At the PET-MAD-S 1.6 (machine-learned potential) level, monoclinic Ba2Sr4N3H3 in #12 ((010)-plane biaxial strain: +1.5%, cell clamped out of plane) shows an elastic strain energy of 2.333 meV/atom and a mean in-plane stress (negative in compression) of 1.171 GPa. At the PBEsol level, SmIn2O4Cl in P4/mmm (on the lattice of SmBi2O4Cl) shows an average nearest-neighbor distance of 2.324 Å and an In-site bond length averaged over the 4 nearest neighbours of 2.115 Å. According to rVV10, monoclinic Hf2S2SeTe in #8 (Cm-type order, 50% pairs of dissimilar atoms) has a volume of 25.9 Å³ per atom. At the r2SCAN level, monoclinic Al2BNP2 in #8 (remark: doubtful) shows a me* of 0.32 m_e. At the AM05 level, orthorhombic Mn5FeC2 in #31 (at 6 GPa) shows a density of electronic states g(E) within roughly 0.4 eV on either side of the Fermi level of 1.150 states/eV per atom. According to OFR2, cubic TaRuCoGa in #216 (+1% (111) biaxial strain) has a net magnetic moment μ of 0.25 μB/atom. According to MACE-MPA-0 (machine-learned potential), tetragonal Ba2MnSeO6 in #123 (remark: not the ground state) has a volume of 13.7 Å³ per atom. At the PET-OMat-S (machine-learned potential) level, HfCo2Ga in P42/mmc shows a transverse wave speed cT in a polycrystalline solid of 2.475 km/s and an elastic-constant Debye temperature TD of 342.6 K. According to r2SCAN, orthorhombic GdCoPbSi2 in #39 has a net magnetic moment μ of 1.40 μB/atom. According to PBEsol, orthorhombic NaAsF4 in #31 has a density ρ of 3.963 g/cc, an average nearest-neighbor distance of 2.074 Å, a cell length a of 3.498 Å, a unit-cell parameter b of 5.657 Å, a c-axis length of 7.365 Å and a Na-site bond length averaged over the 9 nearest neighbours of 2.501 Å. According to r2SCAN, trigonal AgAlS2 in #156 (+1% uniaxial deformation along [11-20], cell otherwise fixed) has an elastic strain energy of 0.714 meV/atom and a uniaxial tensile stress (negative in compression) of 1.338 GPa. According to PBEsol, Y2Co5As2 in P4/mmm (on the lattice of Y2Co5P2) has a net magnetic moment μ of 0.07 μB/atom. At the PBEsol level, trigonal LaTaSbO6 in #149 shows a volume of 14.4 Å³ per atom. According to r2SCAN+D3(BJ), C28H16N2 in C2/c (+1.2% shear strain between [010] and [001]) has an elastic strain energy of 0.015 meV/atom and a tangential stress of -0.003 GPa. At the PBEsol level, tetragonal La2RhPt3Sn4 in #115 shows a volume of 22.0 Å³ per atom. At the r2SCAN level, Co6BGe2 in P-62m shows a net magnetic moment μ of 0.81 μB/atom. At the HSEsol level, tetragonal NaMgAsO4 in #82 shows a volume of 15.0 Å³ per atom. At the DD-RSH-CAM level, trigonal In2TiCl6 in #164 shows a calculated Eg^dir of 3.114 eV. At the PBEsol level, Co4Au5In in P4/mmm shows a lowest q = 0 optical phonon frequency ν_opt (minus sign if imaginary) of 33.33 cm-1. According to optB88-vdW, tetragonal W2NbAl5 in #139 has a density of electronic states g(E) within roughly 0.2 eV on either side of the Fermi level of 0.558 states/eV per atom. According to PBEsol, rhombohedral Mg3Hg5S8 in #160 has a ΔHf of -0.63 eV per atom. At the r2SCAN level, rhombohedral Hf3Si2O10 in #166 shows a ΔHf of -2.94 eV per atom. At the PBEsol level, ScWRu in Imma shows a volume of 16.9 Å³ per atom. According to rVV10, Hf2Br5Cl in Amm2 (remark: doubtful: this method may have relaxed the cell to another structure than the given one) has a Voigt–Reuss–Hill shear modulus of 11.40 GPa and an isotropic Young's modulus in the Voigt–Reuss–Hill (VRH) scheme of 28.57 GPa. According to N12, CsAuO in Cmcm has an ε∞ (isotropic average) of 3.336 and a directionally averaged long-wavelength refractive index of 1.827. According to r2SCAN, MgCuPI in Pmm2 has a cell length a of 3.707 Å, a unit-cell parameter b of 4.305 Å, a c-axis length of 6.465 Å, a density ρ of 3.955 g/cc and an average nearest-neighbor distance of 2.449 Å. According to MACE-MPA-0 (machine-learned potential), FeIr2Zn in P4/mmm (remark: not the ground state) has a lowest q = 0 optical phonon frequency ν_opt (minus sign if imaginary) of 77.61 cm-1. According to PBEsol, Ba2YNbO6 in Fm-3m (+1.6% biaxial strain in the (001) plane) (remark: without LO-TO splitting) has a maximum zone-center phonon frequency (no LO-TO splitting) of 785 cm-1. In the lab, unstrained Ba2YNbO6 (Fm-3m) shows a highest zone-centre phonon of 806 cm⁻¹ (powder, Raman). According to MACE-MPA-0+D3(BJ) (machine-learned potential), monoclinic NbSBr2 in #5 has a ΔHf of -1.02 eV per atom. At the PET-OMat-S (machine-learned potential) level, Mg4CuPdGe2 in P-6m2 shows a volume of 18.1 Å³ per atom. According to PBEsol+D3(BJ), orthorhombic Zn2AlNO2 in #36 has a ΔHf of -1.63 eV per atom. According to PBEsol, D019 Fe3Ge (-1.2% (0001) biaxial strain) has a cell length a of 4.997 Å, a c-axis length of 4.178 Å, a density ρ of 8.827 g/cc, an average nearest-neighbor distance of 2.456 Å, a shortest Ge nearest-neighbour distance of 2.499 Å and a distance from germanium to the furthest atom in its first coordination sphere of 2.558 Å. In the lab, unstrained Fe3Ge (P63/mmc) shows a = 5.175, c = 4.226 Å.